DFT results

Formula & Space group & System & experimental value & Theory & Remark & Result \\
\hline
monoclinic ordered K0.5Na0.5MnF3 & P2_1/m, No. 11 & - & - & r2SCAN & - & maximum local spin moment 4.600 Bohr magnetons \\
trigonal ordered MoSe1.5Te0.5 & P3m1, No. 156 & -1.5% biaxial strain in the (0001) plane & - & PBE+D3(BJ) & - & lattice parameter along the a axis 3.281 Å; lattice parameter c 13.05 Å; crystal density 7.593 g cm⁻³; nearest-neighbor distance averaged over all atoms 2.552 Å; shortest Mo–neighbor distance in the first coordination shell 2.516 Å; largest Mo–ligand distance in the first coordination shell 2.698 Å \\
ordered MoS0.5Se1.5 & - & ultrathin sheet, -1.5% uniaxial strain along a shortest lattice vector & - & PBEsol & - & lattice parameter along the a axis 3.186 Å; b-axis length 5.615 Å; nearest-neighbor distance averaged over all atoms 2.448 Å; separation of the outermost nuclei along the surface normal 3.392 Å; shortest S–neighbor distance in the first coordination shell 2.387 Å; largest S–ligand distance in the first coordination shell 2.392 Å \\
Hf2 S6 Zr1 & - & ultrathin sheet, -1% biaxial strain in its plane & - & PBEsol & - & ionisation energy 6.2 eV \\
monoclinic ordered Hf0.5Zr0.5O2 & P2_1/m, No. 11 & -1.5% biaxial strain in the (010) plane & - & PBE & - & largest Hf–ligand distance in the first coordination shell 2.081 Å; strain perpendicular to the (010) plane 1.203 % \\
orthorhombic ordered W0.5Mo0.5S0.5Te1.5 & Imm2, No. 44 & -2% biaxial strain in the (010) plane & - & rev-vdW-DF2 & - & largest W–ligand distance in the first coordination shell 2.725 Å; strain perpendicular to the (010) plane 1.155 % \\
tetragonal As1 Bi1 O6 Sr2 & I4/m, No. 87 & - & - & MACE-MPA-0+D3(BJ) (machine-learned potential) & - & cell volume per atom 14 Å3/atom \\
rhombohedral B4 Cr3 Lu1 O12 & R32, No. 155 & - & - & r2SCAN & - & magnetic moment per atom 0.5 μ_B/atom \\
B6O & R-3m & -1.5% uniaxial strain along [0001] & - & PBEsol & doubtful & directional harmonic mean hole mass ⟨1/mh*⟩⁻¹ 0.526 m_0 \\
monoclinic In1 Sb1 Te3 & Cm, No. 8 & at 1 GPa & - & r2SCAN & - & DOS near EF (about ±0.2 eV) 0.260 states/eV per atom \\
orthorhombic Hg1 Mn1 O4 V1 & Cmcm, No. 63 & - & - & PBE+U & - & maximum local spin moment 4.610 Bohr magnetons \\
Ga1 N1 & - & -1% uniaxial strain along [11-20] & unstrained Ga1 N1 (P63mc): volume 11.52 Å³/atom (diffraction) & Stillinger-Weber (force field) & - & cell volume per atom 11 Å3/atom \\
B1 HfN & - & +1% biaxial strain in the (001) plane & unstrained HfN (Fm-3m): volume 11.53 Å³/atom (diffraction) & PBEsol & - & cell volume per atom 12 Å3/atom \\
Cu & - & - & C44 75.5 GPa (fcc, single crystal, 298 K) & PBE & - & stiffness matrix element C44 79.83 GPa \\
orthorhombic Cl3 Cs1 Cu2 & Cmcm, No. 63 & +1.6% biaxial strain in the (001) plane, other dimensions held & - & r2SCAN & - & nearest-neighbor distance averaged over all atoms 2.521 Å; shortest Cs–neighbor distance in the first coordination shell 3.554 Å; largest Cs–ligand distance in the first coordination shell 3.648 Å \\
Bi1 Sb1 Se3 & - & ultrathin sheet, +4.8% biaxial strain in its plane & - & PBEsol & - & ionisation energy 5.7 eV \\
cubic Co4 N4 Os1 & P-43m, No. 215 & on the lattice of Mg4OsN4 & - & PBEsol & - & nearest-neighbor distance averaged over all atoms 2.044 Å; average distance from the Co site to its first coordination shell 2.220 Å \\
rhombohedral Ni2 O6 Pt1 Te1 & R3, No. 146 & - & - & PBE & - & stiffness matrix element C44 60.58 GPa; maximum local spin moment 1.545 Bohr magnetons; VRH Poisson's ratio 0.354; longitudinal acoustic velocity (polycrystalline average) 5.186 km s⁻¹; isotropic aggregate VS 2.466 km s⁻¹; θD from the mean sound velocity 365.4 K \\
TeMoSe6 & P4/mmm & - & - & PBE & - & cell volume per atom 36 Å3/atom \\
ThIrIn & P-62m & - & - & PBEsol & - & DOS near EF (about ±0.2 eV) 0.688 states/eV per atom \\
rhombohedral Hf1 N1 Si1 Zr1 & R3m, No. 160 & - & - & PET-MAD-S 1.6 (machine-learned potential) & without LO-TO splitting & highest-frequency Γ mode without LO–TO splitting 519 cm-1 \\
CdZnS2 & R3m & - & - & PBEsol & without LO-TO splitting & highest-frequency Γ mode without LO–TO splitting 324 cm-1 \\
orthorhombic ordered TiSe0.5S0.5 & Imm2, No. 44 & +1.5% biaxial strain in the (100) plane & - & PBE & - & avg. Fermi velocity vF 2.201 10⁵ m/s; total energy per atom referenced to zero strain 5.691 meV per atom; mean biaxial stress (tension positive) 3.868 GPa \\
CoNi2Si6 & Immm & -1.5% biaxial strain in the (001) plane & - & GFN1-xTB (tight binding) & - & total energy per atom referenced to zero strain 3.145 meV per atom; mean biaxial stress (tension positive) -2.515 GPa \\
cubic PbZrO3 & Pm-3m & at 8 GPa & PbZrO3 (Pbam) at ambient pressure: volume 14.25 Å³/atom (300 K, diffraction) & CHGNet 0.3.0 (machine-learned potential) & - & cell volume per atom 14 Å3/atom \\
hcp Li & - & - & - & PET-OMat-S (machine-learned potential) & without LO-TO splitting & highest-frequency Γ mode without LO–TO splitting 323 cm-1 \\
trigonal Cr3 Ni1 Pb4 & P-3m1, No. 164 & - & - & r2SCAN & - & crystal density 9.673 g cm⁻³; nearest-neighbor distance averaged over all atoms 2.753 Å; lattice parameter along the a axis 4.306 Å; lattice parameter c 11.16 Å; average nearest-neighbor distance at the 6-coordinate Pb site 2.853 Å \\
orthorhombic ordered Na1.5Li0.5ZnS2 & Imm2, No. 44 & +0.8% uniaxial strain along [100] & - & r2SCAN & - & lattice parameter along the a axis 3.926 Å; b-axis length 8.505 Å; lattice parameter c 11.84 Å; crystal density 2.815 g cm⁻³; nearest-neighbor distance averaged over all atoms 2.477 Å; shortest Li–neighbor distance in the first coordination shell 2.312 Å \\
rhombohedral Fe1 Ir1 & R-3m, No. 166 & -3% biaxial strain in the (0001) plane & - & PBEsol & - & magnetic moment per atom 0.0 μ_B/atom \\
ZnSbAsO & P4/nmm & at 12 GPa & - & r2SCAN & - & cell volume per atom 15 Å3/atom \\
rhombohedral I1 Mn2 P1 & R-3m, No. 166 & on the lattice of Mn2PBr & - & PBEsol & - & nearest-neighbor distance averaged over all atoms 2.419 Å; average nearest-neighbor distance at the 6-coordinate I site 2.920 Å \\
In3GaAl2Sb6 & Cm & +1.2% uniaxial strain along [100] & - & PBEsol & - & lattice parameter along the a axis 15.04 Å; b-axis length 4.478 Å; lattice parameter c 12.63 Å; crystal density 5.186 g cm⁻³; nearest-neighbor distance averaged over all atoms 2.709 Å; shortest In–neighbor distance in the first coordination shell 2.784 Å \\